Simulation summary

Calculations on RuCo (space group P2/m) with TPSS yield a density of states within about 0.2 eV of the Fermi level of 1.446 states/eV per atom, a spin polarisation near the Fermi level of -11.55 % and a largest spin moment on one atom of 1.262 μB.
Calculations on LiAg2Sb (space group Fm-3m) with r²SCAN+D3(BJ) yield a density of states within about 0.2 eV of the Fermi level of 0.090 states/eV per atom.
With DFT (r2SCAN), we obtain for Ta2Zr2CN3 (space group P4/mmm) (under an applied pressure of 8 GPa) a density of states within about 0.2 eV of the Fermi level of 0.344 states/eV per atom.
With DFT (r2SCAN), we obtain for rocksalt LaP (space group Fm-3m) (shear strain of +3.6% between the [110] and [001] directions) (remark: doubtful: the k-mesh, or the interpolation on it, may be too coarse) a density of states within about 0.2 eV of the Fermi level of 0.068 states/eV per atom.
With DFT-PBEsol, we obtain for SnGe (space group Imm2) (+2.4% uniaxial strain along [010]) a density of states within about 0.2 eV of the Fermi level of 0.100 states/eV per atom, an energy relative to the unstrained cell of 3.567 meV/atom and a uniaxial stress, positive in tension of 1.684 GPa.
Calculations on PdAuAg6 (space group P4/mmm) ((001)-plane biaxial strain: -2.4%, cell clamped out of plane) with LAK yield a density of states within about 0.2 eV of the Fermi level of 0.223 states/eV per atom.
Calculations on Ag2Au (space group P6_3/mmc) (under an applied pressure of 6 GPa) with DFT (LDA) yield a density of states within about 0.2 eV of the Fermi level of 0.249 states/eV per atom.
Calculations on Zr2WTiSi4 (space group Pm) (-0.8% uniaxial strain along [100]) with DFT (LDA) yield a density of states within about 0.2 eV of the Fermi level of 0.533 states/eV per atom, an energy relative to the unstrained cell of 1.009 meV/atom and a uniaxial stress, positive in tension of -2.351 GPa.
Calculations on B2 TiRu (space group Pm-3m) (uniaxial [001] strain of +2%) with DFT (LDA) yield a density of states within about 0.2 eV of the Fermi level of 0.273 states/eV per atom, a mean Fermi velocity of 6.665 10⁵ m/s, an energy relative to the unstrained cell of 5.981 meV/atom and a uniaxial stress, positive in tension of 7.076 GPa.
With revPBE, we obtain for FeNiB2 (space group Pmc2_1) (under biaxial strain of +1.5% in the (001) plane) (remark: doubtful) a density of states within about 0.2 eV of the Fermi level of 0.175 states/eV per atom.
Calculations on B2 HfRu (space group Pm-3m) with revPBE yield a density of states within about 0.2 eV of the Fermi level of 0.213 states/eV per atom.
Calculations on La3PbC (space group Pm-3m) with DFT-PBE yield a density of states within about 0.2 eV of the Fermi level of 0.526 states/eV per atom, a shear modulus (Hill average) of 40.15 GPa, a Young's modulus (Hill average) of 98.48 GPa, an elastic constant C11 of 124.4 GPa, an elastic constant C12 of 27.82 GPa and an elastic constant C44 of 35.47 GPa.
Calculations on TiSn2Se6 (space group C2/m) (-1.5% uniaxial strain along [010]) with DFT (LDA) yield a density of states within about 0.2 eV of the Fermi level of 0.324 states/eV per atom.
Experiment gives Co (Fm-3m) a Young's modulus of 199.7 GPa (β (fcc), 298 K) and a C11 of 225 GPa (298 K). Experiment gives Co (P63/mmc) a shear modulus of 79 GPa. Calculations on Co (space group Fm-3m) with revPBE yield a density of states within about 0.2 eV of the Fermi level of 1.182 states/eV per atom, a mean Fermi velocity of 3.719 10⁵ m/s, a spin polarisation near the Fermi level of -74.31 %, a shear modulus (Hill average) of 96.82 GPa, a Young's modulus (Hill average) of 249.3 GPa and an elastic constant C11 of 272.1 GPa.
Calculations on Co2NiCu (space group Cm) with DFT-PBE yield a density of states within about 0.2 eV of the Fermi level of 1.083 states/eV per atom, a mean Fermi velocity of 2.334 10⁵ m/s, a spin polarisation near the Fermi level of -69.78 % and a largest spin moment on one atom of 1.581 μB.
With DFT (r2SCAN), we obtain for RuWCrN3 (space group P3m1) a density of states within about 0.2 eV of the Fermi level of 0.552 states/eV per atom.
Calculations on GaZn (space group P4/mmm) with DFT (r2SCAN) yield a density of states within about 0.2 eV of the Fermi level of 0.321 states/eV per atom.
With PW91, we obtain for In2Se (space group I4/mmm) a density of states within about 0.2 eV of the Fermi level of 0.201 states/eV per atom and a mean Fermi velocity of 5.650 10⁵ m/s.
With DFT-PBEsol, we obtain for delta2-MoN a density of states within about 0.2 eV of the Fermi level of 0.464 states/eV per atom and a mean Fermi velocity of 6.999 10⁵ m/s.
With DFT (LDA), we obtain for HfTe2 (space group P-3m1) a density of states within about 0.2 eV of the Fermi level of 0.303 states/eV per atom and a mean Fermi velocity of 5.135 10⁵ m/s.
With r²SCAN+rVV10, we obtain for Heusler LiAg2Sn a density of states within about 0.2 eV of the Fermi level of 0.224 states/eV per atom and a mean Fermi velocity of 12.53 10⁵ m/s.
With DFT (r2SCAN), we obtain for NiAl2 (space group I4/mmm) a density of states within about 0.2 eV of the Fermi level of 0.265 states/eV per atom and a mean Fermi velocity of 7.750 10⁵ m/s.
Calculations on Ag3Pt3Si2 (space group Pmmm) with r²SCAN+rVV10 yield a density of states within about 0.2 eV of the Fermi level of 0.466 states/eV per atom.
Calculations on Hf2VN3 (space group P-3m1) with DFT-PBEsol (remark: doubtful) yield a density of states within about 0.2 eV of the Fermi level of 0.489 states/eV per atom.